Calculated properties

Hf2TiSnO8 (Immm), -0.75% uniaxial strain along [010]
functional: SevenNet-l3i5 (machine-learned potential)
volume per atom: 12.1 Å³/atom

BaF6Sn (#148), +1.5% biaxial strain in the (0001) plane
functional: PET-OMAD-S (machine-learned potential)
volume per atom: 15.0 Å³/atom

TaW2 (Fmmm), +2.4% uniaxial strain along [001]
functional: PBEsol
volume per atom: 16.4 Å³/atom

orthorhombic CsPbI$_2$Br (No. 47), input space group Pmmm, No. 47
functional: PBEsol
volume per atom: 43.8 Å³/atom
measured: CsPbI2Br (P21/m): volume 48.16 Å³/atom (295 K, diffraction)

rhombohedral TiHfCN (No. 160)
functional: revTPSS
volume per atom: 10.9 Å³/atom

tetragonal Ca$_2$Bi (No. 139)
functional: PBE
volume per atom: 33.6 Å³/atom
measured: volume 30.71 Å³/atom (diffraction)

tetragonal Bi$_2$FeAlO$_6$ (No. 87)
functional: MACE-MPA-0 (machine-learned potential)
volume per atom: 11.7 Å³/atom

orthorhombic HfZr$_2$VN$_4$ (No. 25), ISPIN = 1
functional: PBE
volume per atom: 11.3 Å³/atom

t-hafnium dioxide
functional: PBEsol
volume per atom: 11.0 Å³/atom
measured: HfO2 (P21/c): volume 11.53 Å³/atom (diffraction)

hexagonal ZrWN$_2$ (No. 187), under uniaxial strain of +2% in the [0001] direction
functional: PBE
volume per atom: 11.2 Å³/atom

LaBiIn2O6 (P-3m1)
functional: MACE-MPA-0 (machine-learned potential)
volume per atom: 15.9 Å³/atom

hexagonal ReVS4 (P-6m2)
functional: PBE+D3(BJ)
volume per atom: 16.2 Å³/atom